Simulation summary

GaLiPdBa in R3m was studied in PBEsol, where its cell volume per atom equals 24 Å³ per atom.
AlHgSbTe in R3m was studied in PBEsol, where its cell volume per atom equals 32 Å³ per atom.
Within r2SCAN+rVV10, PtHf in P4/nmm is found to have a cell volume per atom of 19 Å³ per atom. As measured, PtHf (Pm-3m) has a volume of 16.85 Å³/atom (diffraction).
ordered In$_{0.8}$Ga$_{0.2}$As in Imm2 was studied in vdW-DF2, where its cell volume per atom equals 31 Å³ per atom.
B2 MnPd in Pm-3m (+1.2% biaxial strain in the (001) plane) was studied in MACE-MPA-0 (machine-learned potential) (remark: not the ground state), where its cell volume per atom equals 15 Å³ per atom. As measured, unstrained MnPd (Pm-3m) has a volume of 15.63 Å³/atom (diffraction).
Within r2SCAN, GaYSc$_{6}$O$_{12}$ in R$\bar{3}$ is found to have a cell volume per atom of 12 Å³ per atom.
Within r2SCAN, zinc oxide (ZnO) in P3m1 (+2.4% isotropic strain within the (0001) plane) is found to have a cell volume per atom of 12 Å³ per atom. In the lab, unstrained ZnO (P63mc) shows a volume of 11.80 Å³/atom (diffraction).
Ga3NPSb in P3m1 (at 6 GPa) was studied in HSEsol, where its cell volume per atom equals 18 Å³ per atom.
ordered MgSe$_{0.5}$Te$_{0.5}$ in R$\bar{3}$m was studied in PBEsol, where its cell volume per atom equals 23 Å³ per atom.
Within r2SCAN+SOC, CuPt$_{2}$ in C2/c is found to have a cell volume per atom of 14 Å³ per atom.
cesium dichlorobromide (CsBrCl$_{2}$) in P6$_{3}$/mmc was studied in LDA, where its cell volume per atom equals 46 Å³ per atom.
Within HSE06, TiTa2Cr in P4/mmm is found to have a cell volume per atom of 16 Å³ per atom.
Al$_{4}$GaInN$_{6}$ in P3m1 was studied in PET-MAD-S 1.6 (machine-learned potential), where its cell volume per atom equals 11 Å³ per atom.
Within r2SCAN, ordered Al$_{0.25}$In$_{0.75}$P in Pm$\bar{3}$m is found to have a cell volume per atom of 20 Å³ per atom.
MoRuGe in P-6m2 was studied in SCAN, where its cell volume per atom equals 14 Å³ per atom.
B2 IrAl in Pm-3m was studied in HSE06, where its cell volume per atom equals 13 Å³ per atom.
HfPbO4 in Pmmm was studied in mBEEF, where its cell volume per atom equals 13 Å³ per atom.
Au$_{2}$Pd$_{3}$Sr in P6/mmm was studied in PET-OMat-S (machine-learned potential), where its cell volume per atom equals 20 Å³ per atom.
CaRbCsCl$_{4}$ in I4mm (+1.2% isotropic strain within the (001) plane) was studied in AM05, where its cell volume per atom equals 36 Å³ per atom.
Within PET-OMat-S (machine-learned potential), Mn$_{2}$C in I4/mcm is found to have a cell volume per atom of 9 Å³ per atom.
PdFe$_{2}$Nb$_{2}$Ti in I4mm was studied in HSEsol, where its cell volume per atom equals 14 Å³ per atom.
cesium lead chloride (CsPbCl$_{3}$) in Cmcm was studied in LDA (remark: doubtful: it relaxed to a cell whose proportions differ from the given one's by over 8%), where its cell volume per atom equals 30 Å³ per atom. Experiment gives CsPbCl3 (Pm-3m) a volume of 35.22 Å³/atom (diffraction).
Within r2SCAN, Sr$_{2}$CN$_{2}$BrI in Cm is found to have a cell volume per atom of 26 Å³ per atom.
Within SOGGA11, ordered Y$_{3}$Zn$_{2}$Al$_{0.5}$Ga$_{0.5}$ in C2/m is found to have a cell volume per atom of 24 Å³ per atom.
RuNbTa$_{2}$ in Fm$\bar{3}$m was studied in LDA, where its cell volume per atom equals 16 Å³ per atom.
Within r2SCAN, Ta$_{2}$Si$_{3}$C$_{5}$ in P3m1 is found to have a cell volume per atom of 12 Å³ per atom.
Within AFQMC, rock-salt magnesium selenide is found to have a cell volume per atom of 20 Å³ per atom.
Within mBEEF, GaPd$_{3}$ in Pm$\bar{3}$m is found to have a cell volume per atom of 14 Å³ per atom.
Within SevenNet-0 (machine-learned potential), VMn2Zn in P4/mmm (remark: doubtful: it relaxed to a cell whose proportions differ from the given one's by over 8%) is found to have a cell volume per atom of 13 Å³ per atom.
Cs2GeP2 in Ibam was studied in MS-PBEl, where its cell volume per atom equals 37 Å³ per atom.
Within PBEsol, B$_{5}$PAs$_{2}$Sb$_{2}$ in Imm2 is found to have a cell volume per atom of 15 Å³ per atom.
silica (SiO$_{2}$) in I$\bar{4}$ was studied in r2SCAN, where its cell volume per atom equals 16 Å³ per atom. As measured, SiO2 (P3121) has a volume of 12.56 Å³/atom (diffraction).